- IrCoGeSi [P21], (100) surface, 9.3 Å film: r2SCAN WF 4.63 eV
- Mg2Hg2ZnTe5 [Cm], (010) surface, 4.5 Å film: r2SCAN E_vac − E_VBM 5.63 eV
- W3Ta3B2P2 [Amm2]: PET-OMAD-S (machine-learned potential) ΔH_f -0.49 eV atom⁻¹
- NbCrN [P4/nmm]: vdW-DF-cx cell volume per atom 11.0 A^3/atom [measured: volume 11.36 Å³/atom (diffraction)]
- MgAg3(1 0 0) surface [I4/mmm], 6.1 Å thick film: revPBE+D3(BJ) electronic density of states near the Fermi level (within about 0.2 eV) 0.320 states/eV per atom
- Re2CrMoO12, 2D sheet: PBE electronic density of states near the Fermi level (within about 0.4 eV) 0.146 states/eV per atom, spin polarization ratio near the Fermi energy 15.27 %, ΔE_mix vs. isostructural 2D ReMoO6 and 2D ReCrO6 -17.47 meV per atom
- Ga4AlP5 [R3m]: PBEsol lattice parameter a 3.850 Å, c-axis length 47.13 Å, theoretical density 3.795 g cm⁻³, average nearest-neighbor distance ⟨d_NN⟩ 2.355 Å, shortest interatomic distance 2.353 Å
- TaNbAsP(1 0 0) surface [Imm2], 5.0 Å thick film: revPBE WF 4.55 eV
- CdMgZn2O4 [Pm]: MACE-MPA-0 (machine-learned potential) ΔH_f -1.74 eV atom⁻¹
- ilmenite CdSnO3 [R-3], (0001) surface, 20.0 Å film: vdW-DF2 E_vac − E_VBM 6.61 eV
- WGeSi, slab model of the (110) surface, ~14 Å thick, outermost Ge replaced by Pt: r2SCAN D(E_F) 0.352 states/eV per atom
- Ta2Si [I4/mcm], (101) surface, 7.9 Å film: PBE average nearest-neighbor distance ⟨d_NN⟩ 2.587 Å, vertical distance between the film's topmost and bottommost nuclei 6.296 Å, shortest interatomic distance 2.501 Å